Within MVS, Mo2As2P (space group Imm2, No. 44) (30% unlike-species pairs, Imm2 ordering) is found to have a DOS within ~0.4 eV of E_F of 0.243 states/eV per atom.
Within r2SCAN, Nb2Au (space group C2/m) is found to have a Nb-site bond distance averaged over the first neighbor shell of 2.961 Å.
C6H4BrNO3 (space group P21/c) (at 1 GPa) was studied in r2SCAN+D3(BJ), where its volume per atom equals 11.0 Å^3/atom. As measured, C6H4BrNO3 (P21/c) at ambient pressure has a volume of 12.58 Å³/atom (293 K, diffraction).
AlBiSe (space group Pnma, No. 62) was studied in HSE06, where its calculated direct band gap equals 1.408 eV and its median ħω of optical transitions equals 4.122 eV.
SnCd3S4 (space group Pm, No. 6) was studied in r2SCAN (remark: doubtful), where its electron band mass equals 0.40 mₑ.
Within vdW-DF, FeBiO3 (space group Pm-3m, No. 221) (remark: not the ground state) is found to have a total magnetic moment per atom of 0.00 μB/atom. In experiments on FeBiO3 (perovskite), the saturation moment per atom is 0.01 μB (in a saturating field, 5 K, weak ferromagnetism of canted antiferromagnet, epitaxial film, SQUID magnetometry).
Within HSE06, Cd5SeTe4 (space group I-4m2, No. 119) is found to have an elastic stiffness coefficient c33 of 52.96 GPa, an elastic stiffness coefficient c44 of 20.84 GPa, a ν_VRH of 0.338, a longitudinal sound velocity v_l (polycrystalline) of 3.307 km/s, an aggregate shear-wave velocity V_S of 1.636 km/s and an elastic Debye temperature θ_D of 168.8 K.
Sc2Ru3Co (space group R-3m, No. 166) (+2% [0001] uniaxial strain) was studied in LDA, where its volume per atom equals 14.9 Å^3/atom.
Within LC-ωPBE, SrCd2F6 (space group C2/m, No. 12) is found to have a calculated direct band gap of 11.84 eV.
delafossite AgScO2 (space group R-3m, No. 166) was studied in CAM-B3LYP, where its calculated direct band gap equals 7.326 eV.
SnPt3S4Se4 (space group P3m1, No. 156) (under an applied pressure of 1 GPa) was studied in LDA, where its DOS within ~0.4 eV of E_F equals 0.177 states/eV per atom.
Within r2SCAN, Co3Cu2AgSb6 (space group R-3, No. 148) is found to have a volume per atom of 18.6 Å^3/atom.
Sr2YScCu4Zn4 (space group C2/m, No. 12) was studied in PET-OMat-S (machine-learned potential), where its volume per atom equals 20.9 Å^3/atom.
Al13C2 (space group R-3m) was studied in PBEsol, where its softest optical mode frequency at q = 0 (negative if unstable) equals -44.15 cm-1.
RuCo2IrRh2Al6 (space group Pmm2, No. 25) (50% unlike-species pairs, Pmm2 ordering) was studied in PBEsol, where its DOS within ~0.4 eV of E_F equals 0.267 states/eV per atom and its E − E(Pmm2 order, 33% unlike pairs) equals -0.495 meV atom⁻¹.
Within LDA, PdHgIn4 (space group P4/mmm, No. 123) is found to have a softest optical mode frequency at q = 0 (negative if unstable) of 54.78 cm-1.
Within PBE0, Ag2PbSiO4 (space group I-4) (at 4 GPa) is found to have a calculated bandgap energy of 3.31 eV.
Within HSE06, W2Ir3Ru3 (space group P-3m1, No. 164) is found to have a volume per atom of 14.0 Å^3/atom.
C12H9NOS2 (space group P21/c, No. 14) (under an applied pressure of 1 GPa) was studied in SCAN+rVV10, where its electron band mass equals 3.97 mₑ.
CHN5O3 (space group Cc, No. 9) (-2.4% [001] uniaxial strain) was studied in HSE06+D3, where its unit cell dimension a equals 8.023 Å, its length of lattice vector c equals 6.162 Å, its ρ equals 1.923 g/cm³, its average nearest-neighbor distance equals 1.221 Å, its min. O–1NN distance equals 1.013 Å and its d_max from O to its first coordination shell equals 1.218 Å. As measured, CHN5O3 (Cc) has a = 7.995, b = 9.14, c = 6.227 Å (single crystal, 173 K, single-crystal X-ray diffraction, on the paper's own axes).
Within PBEsol, Nb4Mn3Fe (space group Pmmm, No. 47) (biaxial ε_∥ = -0.8%, (010) plane) is found to have a d_max from Mn to its first coordination shell of 2.630 Å and an out-of-plane strain normal to (010) of 0.868 %.
AgF2 (argentic fluoride) (space group Cmce, No. 64) (biaxial ε_∥ = +1.5%, (010) plane) was studied in rVV10, where its DOS within ~0.2 eV of E_F equals 0.611 states/eV per atom, its energy difference ΔE with respect to the unstrained lattice equals 2.521 meV atom⁻¹ and its ⟨σ_∥⟩ (tension positive) equals 1.945 GPa.
simple cubic barium bismuth oxide (under an applied pressure of 4 GPa) was studied in LDA, where its volume per atom equals 15.6 Å^3/atom. As measured, BaBiO3 (C2/m) at ambient pressure has a volume of 16.35 Å³/atom (diffraction).
Within r2SCAN, BaSrZr2As4O16 (space group C2/m) (remark: doubtful) is found to have a hole eff. mass (directional harmonic avg.) of 4.133 mₑ.
Hf2TaW6 (space group C2/m, No. 12) (keeping the Ti2TaW6 lattice) was studied in MS2, where its DOS within ~0.2 eV of E_F equals 0.693 states/eV per atom.
Within PBEsol, Ti3C (space group Pnma, No. 62) is found to have an elastic Debye temperature θ_D of 604.5 K.
Within AM05, AgCd2AlSe4 (space group P1, No. 1) (50% unlike-species pairs, P1 ordering) (remark: doubtful: it includes the strain energy of another functional's geometry) is found to have a configurational energy (Cm ordering taken as zero) of 0.620 meV atom⁻¹.
Within r2SCAN, Pd8Al (space group I4/mmm, No. 139) (under an applied pressure of 6 GPa) is found to have a volume per atom of 14.3 Å^3/atom.
LaY5Sc2O12 (space group P1, No. 1) (under an applied pressure of 9 GPa) was studied in PBEsol, where its volume per atom equals 13.5 Å^3/atom.
Within r2SCAN+D3(BJ), TiS2 (space group Pa-3) is found to have a ρ of 3.499 g/cm³, an average nearest-neighbor distance of 2.446 Å, a unit cell dimension a of 5.968 Å and a d_min(Ti–any atom) of 2.446 Å. Experiment gives TiS2 (P-3m1) a density of 3.22 g/cm³ (approximate).
C4H4I2ZnN2 (space group C2/c, No. 15) (keeping the C4H4I2HgN2 lattice) was studied in LDA, where its electron band mass equals 2.49 mₑ.
Within PBEsol, CdS (space group Cmc21) is found to have a volume per atom of 24.9 Å^3/atom. Experimentally, CdS (F-43m) has a volume of 24.81 Å³/atom (diffraction).